Simulation summary

C6H8FNTe2 (space group P41) by HSE06+D3 -> calculated smallest direct gap 2.672 eV
Au1 Ir1 S4 (space group #10) by ωB97X -> calculated smallest direct gap 6.044 eV
BaSi7P10 (space group P1) by DFT (r2SCAN) -> calculated smallest direct gap 1.121 eV
Pt1 S1 Te1 (space group #216) by DFT (r2SCAN) -> calculated smallest direct gap 0.984 eV
PtAgO2 (space group P2/m) by hybrid DFT (HSE06) -> calculated smallest direct gap 1.933 eV
H6 Rh1 Y1 (space group #166) by hybrid DFT (HSE06) -> calculated smallest direct gap 2.972 eV
In3Ga4P6As (space group R3m), +1% biaxial strain in the (0001) plane by hybrid DFT (HSE06) -> calculated smallest direct gap 1.463 eV, energy relative to the unstrained cell 2.467 meV/atom, mean in-plane stress, positive in tension 1.646 GPa
Al3 Ga1 P3 Sb1 (space group #160) by hybrid DFT (HSE06) -> calculated smallest direct gap 1.212 eV, hole mass (harmonic mean over directions) 0.269 m_e, shear modulus (Hill average) 46.09 GPa, Young's modulus (Hill average) 115.7 GPa, elastic constant C11 147.2 GPa, elastic constant C12 47.75 GPa
Ir1 Li1 O6 Si2 (space group #146) by GW (G₀W₀@HSE06) -> calculated smallest direct gap 5.666 eV
Ge3 Se2 Sn2 Te3 (space group #44) by hybrid DFT (HSE06) -> calculated smallest direct gap 0.279 eV
Al1 In1 Se6 Zn3 (space group #146), (0001) biaxial strain, ε = -1.5% by hybrid DFT (HSE06) -> calculated smallest direct gap 2.429 eV, median energy of the optical transitions 6.527 eV, energy relative to the unstrained cell 3.432 meV/atom, mean in-plane stress, positive in tension -1.319 GPa
Hf2TeOH2Br2 (space group Pm) by DFT (r2SCAN) -> calculated smallest direct gap 1.569 eV
cubic Bi2Sn2O7 by DFT (PBEsol) -> calculated smallest direct gap 2.907 eV
Lu3CuO6 (space group P-1), -1.5% uniaxial strain along [010] by hybrid DFT (HSE06) -> calculated smallest direct gap 2.301 eV
Br1 Cd1 Cl2 Rb1 (space group #123), +2% strain along the [001] axis, no transverse cell relaxation by EV93 -> calculated smallest direct gap 2.475 eV
Al6N5P (space group R3) by rSCAN -> calculated smallest direct gap 3.271 eV
Cs3 K1 Rb2 Se6 (space group #44) by hybrid DFT (HSE06) -> calculated smallest direct gap 2.472 eV
Cd2 K2 S1 Se1 Te1 (space group #8), (001) biaxial strain, ε = +0.75% by PBE0 -> calculated smallest direct gap 2.840 eV
As1 Ga1 H1 Na1 (space group #186), at the lattice parameters of NaGaPH by DSH -> calculated smallest direct gap 3.148 eV, median energy of the optical transitions 5.739 eV
C6H6Br2As2O (space group P-1) by HSE06+D3(BJ) -> calculated smallest direct gap 1.482 eV, hole mass (harmonic mean over directions) 1.355 m_e
O2 Si1 (space group #230), (111) biaxial strain, ε = -1.5% by DD-PBE0 -> calculated smallest direct gap 10.62 eV [measured: unstrained O2 Si1 (P42/mnm): optical gap = 8.75 eV (single crystal, 290 K, optical absorption threshold)]
Au1 Cd1 F5 (space group #2), (001) biaxial strain, ε = -2.25% by GLLB-SC -> calculated smallest direct gap 3.944 eV
Ba4 Br10 Ge1 (space group #87) by AM05 -> calculated smallest direct gap 3.131 eV
As3 Ga7 P2 Sb2 (space group #8), 1 GPa by hybrid DFT (HSE06) -> calculated smallest direct gap 1.022 eV, median energy of the optical transitions 4.590 eV
Li1 O4 Rb1 W1 (space group #159) by RS-DDH -> calculated smallest direct gap 8.069 eV
C3 Ga3 Lu1 (space group #9) by DFT (r2SCAN) -> calculated smallest direct gap 0.663 eV
N2 Sr1 Zr1 (space group #122) by hybrid DFT (HSE06) -> calculated smallest direct gap 3.401 eV, hole mass (harmonic mean over directions) 1.119 m_e
Al5 As5 Ga1 Sb1 (space group #25), [100], [010] shear strain component = +1.5% by hybrid DFT (HSE06) -> calculated smallest direct gap 1.642 eV, hole mass (harmonic mean over directions) 0.287 m_e, energy relative to the unstrained cell 0.482 meV/atom, shear stress 0.453 GPa
Al2 Cl2 S1 Se1 (space group #6), -2.4% axial strain in the [010] direction by QSGW -> calculated smallest direct gap 6.262 eV, median energy of the optical transitions 10.27 eV
Au1 Ca1 La1 S1 Se2 (space group #63), 8 GPa by DFT (r2SCAN) -> calculated smallest direct gap 1.536 eV
α-tetrathiafulvalene (C6H4S4) (space group P21/c), at 0.5 GPa by r2SCAN+D3(BJ) -> calculated smallest direct gap 1.341 eV
brookite TiO2, [010], [001] shear strain component = +2.25% by B3LYP -> calculated smallest direct gap 4.155 eV [measured: unstrained TiO2 (brookite, Pbca): band gap = 3.2 eV (approximate)]